A (010) slab of orthorhombic CKNS (film 9.9 angstroms in thickness) was studied in HSE06@PBE, where its E_vac − E_VBM equals 6.7 eV.
Within HSE06 hybrid DFT, O substituting for Cl (O_Cl) (next to 1 Mg and 2 Mn) in a sheet of Cl6Mg2Mn (1/18 substitution) is found to have a calculated largest eigenvalue gap in the neighborhood of the Fermi level of 3.067 eV, a calculated energy gap between occupied and unoccupied states of 1.287 eV, a net μ_spin per cell of 14 μB and a largest atomic spin magnetic moment of 4.605 μB.
hexagonal BaCaS2 [P63/mmc] was studied in HISS, where its calculated min. direct gap equals 4.088 eV.
A (010) slab of monoclinic Fe2Pd5Pt2 [C2/m] (film 7.6 angstroms in thickness) was studied in HSE06 hybrid DFT (remark: doubtful: the cells may be in different spin or electronic states, so their differences needn't come from the stated change), where its DOS within ~0.2 eV of E_F equals 0.352 states/eV per atom, its spin polarization near E_F equals -38.61 % and its largest atomic spin magnetic moment equals 3.807 μB.
Within PET-OMat-S (machine-learned potential), a neutral Ga vacancy (V_Ga) (site 4 of 7) in rhombohedral AlGa7P8 [R3m] (48-atom supercell, referenced to the pure elements) is found to have an energy of formation of 4.2 eV.
Within PET-MAD-S 1.6 (machine-learned potential), orthorhombic AgBi2CuIn2 [F222] is found to have an atomic volume of 24 A^3/atom.
As measured, undoped LaO4V (monoclinic monazite, P21/c) has a band gap of 3.4 eV (powder, 300 K, diffuse reflectance). Within HSE06 hybrid DFT, W substituting for vanadium (W_V) in t-LaO4V (with 12.5% tungsten) is found to have a calculated largest eigenvalue gap in the neighborhood of the Fermi level of 4.394 eV and a calculated energy gap between occupied and unoccupied states of 0.000 eV.
Within DFT (PBEsol), tetragonal BaFeP2Rh [I-4m2] is found to have an elastic stiffness c33 of 127.4 GPa, an elastic stiffness c44 of 46.31 GPa, a Poisson's ratio (Hill) of 0.251, a polycrystalline P-wave velocity of 5.246 km/s, a speed of sound (shear waves, polycrystal) of 3.025 km/s and a Debye temperature from elastic wave velocities of 379.5 K.